Formula, Space group, Case, Theory, Remark, Calculated E_gap [eV], expt.
Ga4NP2Sb, R3m, -, PBEsol, -, 0.0, -
ordered Ga0.25In0.75As0.75Sb0.25, Cm, -, HSE06, -, 0.4, -
antiperovskite Sr3SnO, Pm-3m, -, HISS+SOC, -, 0.2, -
Fe3Pt2Ni, P4/mmm, -, r²SCAN, -, 0.0, -
CoAgInSe3, Cm, -, PBEsol, not the ground state, 0.0, -
ordered Mg0.2Zn0.8S0.6Se0.4, R3m, -, evGW0@PBEsol, -, 2.9, -
MgZn2O3, P3m1, +2% biaxial strain in the (0001) plane, r²SCANh, -, 2.6, "MgZn2O3 (alloy, P63mc): band gap 3.99 eV (film, optical transmission)"
K2HgCl4, C2/m, -, r²SCAN+D3(BJ)-ATM, -, 2.9, -
Y2Zr3Zn2, R3m, -, HISS, -, 0.0, -
Fe6ZnGe, P4/mmm, +1.6% biaxial strain in the (001) plane, r²SCAN, -, 0.0, -
defect stannite ZnGa2Se4, I-42m, -, WC, -, 1.0, "band gap 2.44 eV (defective stannite, single crystal, 0 K, temperature-dependent optical absorption)"
LiTiIrSn, F-43m, -, PBEsol, -, 1.0, -